First-principles data

Compound & Space group & Case & Theory & Remark & Result & measured \\
\hline
In3N2 & R-3m & - & HSE06+D3(BJ) & - & electronic DOS in a window of about ±0.2 eV centered on the Fermi energy 0.097 states/eV per atom; modulus of rigidity (Hill average) 69.82 GPa; modulus of elasticity (Hill average) 178.2 GPa; elastic stiffness constant C11 245.1 GPa; elastic stiffness constant C12 84.37 GPa; elastic stiffness constant C13 67.63 GPa & - \\
KSr2O6I & R-3 & (11-20) in-plane biaxial strain of -1.5% & LDA & doubtful: the cells may differ in a second way, such as a distortion that only some of them made, so their differences needn't come from the stated change & calculated direct band gap 2.564 eV & - \\
Zr2Si (dizirconium silicide) & P-62m & - & PBEsol & - & resistivity ρ at 300 K 49.0 μΩ-cm & Zr2Si (tetragonal, I4/mcm): resistivity = 49.4 μΩ cm \\
ZnIn2Se4 & P-42m & -2% biaxial strain in the (001) plane & HSE06 & - & V/N 27.1 Å^3/atom & unstrained ZnIn2Se4 (I-4): volume = 26.60 Å³/atom (diffraction) \\
MoGeO2 & R-3m & uniaxially strained by -3% along [11-20] & PBEsol+DMFT & - & maximum PM-phase persistent d-shell moment 0.116 Bohr magnetons; max. d-shell μ_inst 1.628 Bohr magnetons; ratio of the quasiparticle effective mass to the band mass 1.123 & - \\
LuAgSSe & R-3m & (11-20) in-plane biaxial strain of -1.5% & PBEsol & - & static dielectric constant κ 21.0 & - \\
HfTiGe2O8 & Cmmm & - & r²SCAN & - & lattice parameter a 6.435 Å; lattice parameter b 6.541 Å; c-axis length 5.939 Å; density ρ 6.638 g/cm3; average nearest-neighbor distance ⟨d_NN⟩ 1.921 Å & - \\
Mo4ZrN4 & I4/m & - & r²SCAN & - & electronic DOS in a window of about ±0.2 eV centered on the Fermi energy 0.435 states/eV per atom & - \\
Al4PAs2Sb & I-4 & - & PBEsol0 & - & calculated E_gap 2.28 eV & - \\
Pb3S2Se & P-3m1 & - & revTPSS & - & calculated direct band gap 0.388 eV & - \\
GeSb2Se2Te2 & R-3m & (10-10) in-plane biaxial strain of -1% & r²SCAN & without LO-TO splitting & highest phonon wavenumber at q = 0 (without LO–TO splitting) 177 cm⁻¹ & - \\
Li2TaNbO6 & Amm2 & biaxially strained by +1% in the (001) plane, cell otherwise fixed & r²SCAN & - & average nearest-neighbor distance ⟨d_NN⟩ 1.901 Å; minimum first-shell distance around Ta 1.787 Å; longest Ta–neighbour distance in the first coordination sphere 1.981 Å & - \\
ordered Hf0.25Ti0.75Se2 & P1 & - & SCAN & doubtful: it includes the strain energy of another functional's geometry & E_mix (ref. HfSe2 and TiSe2, both P21/c) 7.877 meV atom⁻¹ & - \\
CaYAu2Ge2 & P-3m1 & - & SG4 & - & V/N 20.8 Å^3/atom & - \\
SrTiPt & P4/nmm & - & WC & - & electronic DOS in a window of about ±0.2 eV centered on the Fermi energy 1.008 states/eV per atom & - \\
Ca3SiO & Imma & (001) in-plane biaxial strain of -2% & HSE06 & - & calculated E_gap 0.48 eV & unstrained Ca3SiO (Imma): band gap = 0.87 eV (powder, diffuse reflectance) \\
BaLaNi2Bi2 & P-3m1 & - & TPSS & - & electronic DOS in a window of about ±0.2 eV centered on the Fermi energy 0.751 states/eV per atom & - \\
Cu2Al3 & P-3m1 & - & HSE06 & - & frequency of the lowest Γ-point optical mode (negative values denote imaginary frequencies) 122.3 cm⁻¹ & - \\
ordered Zn0.5Hg0.5S & P3m1 & - & PBEsol+U+D4 & - & frequency of the lowest Γ-point optical mode (negative values denote imaginary frequencies) 19.41 cm⁻¹ & - \\
Y6LuScO2 & Fm-3m & - & LAK & - & V/N 24.8 Å^3/atom & - \\
BaSrAuP & F-43m & - & PBEsol & without LO-TO splitting & highest phonon wavenumber at q = 0 (without LO–TO splitting) 152 cm⁻¹ & - \\
CdB2TiO6 & R-3 & - & revPBE0 & without LO-TO splitting & highest phonon wavenumber at q = 0 (without LO–TO splitting) 1229 cm⁻¹ & - \\
Ti3Rh2Ag & P4/mmm & - & PBEsol & - & frequency of the lowest Γ-point optical mode (negative values denote imaginary frequencies) 77.51 cm⁻¹ & - \\
Cs2TlVSe4 & I-42m & -2.25% [110] uniaxial strain, lateral dimensions fixed & MACE-MPA-0+D3(BJ) (machine-learned potential) & - & frequency of the lowest Γ-point optical mode (negative values denote imaginary frequencies) 28.48 cm⁻¹ & - \\